Calculated properties

Calculations on Bi3 Te1 Y4 (No. 139) with r2SCAN+rVV10 yield a volume per atom of 31 Å3/atom.

Calculations on F11 I2 Sb2 (No. 5) with r2SCAN+rVV10 yield a volume per atom of 17 Å3/atom.

With r2SCAN+rVV10, we obtain for NdSiS3 (P21/c) a volume per atom of 22 Å3/atom.

Calculations on InSnTe (R-3m) with r²SCAN yield a volume per atom of 37 Å3/atom.

Calculations on NaCl-type ThN with r²SCAN yield a volume per atom of 17 Å3/atom. Experimentally, it has a volume of 17.07 Å³/atom (diffraction).

With r2SCAN+rVV10, we obtain for O10 Si3 Sr1 Y2 (No. 2) a volume per atom of 13 Å3/atom. When it is measured, the volume is 12.83 Å³/atom (diffraction).

Calculations on B4 Hg1 O7 (No. 31) with HSE yield a volume per atom of 8 Å3/atom.

With optB86b-vdW, we obtain for La4 N4 Zr1 (No. 166) a volume per atom of 19 Å3/atom.

Calculations on Hf1 Si4 Zr5 (No. 38) with r²SCAN yield a volume per atom of 19 Å3/atom.

With HSE, we obtain for zinc-blende BP (F-43m) a volume per atom of 12 Å3/atom. In the lab, it shows a volume of 11.68 Å³/atom (diffraction).

Calculations on Na6Tl3In (P21/m) with r²SCAN yield a volume per atom of 28 Å3/atom.

With r2SCAN+U, we obtain for Ni5 O6 (No. 12) a volume per atom of 10 Å3/atom.

Calculations on 1T-PtS2 (P-3m1) with r2SCAN+rVV10 yield a volume per atom of 19 Å3/atom. In experiments on PtS2 (P-3m1), the volume is 18.26 Å³/atom (diffraction).

Calculations on kesterite-type CuZn$_{2}$InS$_{4}$ with r²SCAN yield a volume per atom of 20 Å3/atom.

Calculations on Ag3 Sb1 Te4 (No. 12) with r2SCAN+rVV10 yield a volume per atom of 26 Å3/atom.

Calculations on Ti1 W5 (No. 65) with r²SCAN yield a volume per atom of 16 Å3/atom.

Calculations on Gd2 O5 Zr1 (No. 15) with r²SCAN yield a volume per atom of 14 Å3/atom.

Calculations on As1 Cu1 Ge1 S1 (No. 31) with r²SCAN yield a volume per atom of 20 Å3/atom.

Calculations on As3 Se1 Zr2 (No. 99) with r²SCAN yield a volume per atom of 20 Å3/atom.

With r²SCAN, we obtain for Ba4 Ca1 O15 Ti5 (No. 123) a volume per atom of 12 Å3/atom.

Calculations on ZrNbTc (I4mm) with r²SCAN yield a volume per atom of 18 Å3/atom.

With r2SCAN+rVV10, we obtain for wurtzite InP (P63mc) a volume per atom of 25 Å3/atom. In experiments on InP (F-43m), the volume is 25.27 Å³/atom (diffraction).

With optB86b-vdW, we obtain for Pt2 Se3 (No. 166) a volume per atom of 20 Å3/atom.

Calculations on O3 Rb2 V1 (No. 63) with r2SCAN+U yield a volume per atom of 17 Å3/atom.